Simulation summary

We ran PET-OMat-S (machine-learned potential) on monoclinic Hf₂Ti₂VSi₃ in Pm and found that its formation energy is -0.5 eV per atom.
We ran PBE on paraelectric LiNbO₃ ((112̄0) plane strained biaxially by +0.5%) and found that its strain normal to the (11-20) plane is -0.291 %.
We ran HSE06@PBE on monoclinic Hf₃Si₃N₈ in Pm and found that its theoretical band gap is 3.5 eV.
We ran PBEsol on a nanosheet of NbSSe (remark: doubtful) and found that its work function is 5.7 eV.
When rhombohedral KBiO₂ in R3̄m is calculated with PBEsol, the theoretical band gap is 0.8 eV.
We ran AM05 on monoclinic LaTaO₄ in P2₁/c (remark: doubtful) and found that its electron effective mass is 0.63 electron masses.
When cubic Cu₄SnAs₄ in P4̄3m is calculated with r²SCAN+D3(BJ), the volume is 20 Å³ per atom.
When rhombohedral SrTiO₃ in R3m is calculated with PBEsol, the volume is 12 Å³ per atom. In the lab, SrTiO3 (Pm-3m) shows a volume of 11.85 Å³/atom (diffraction).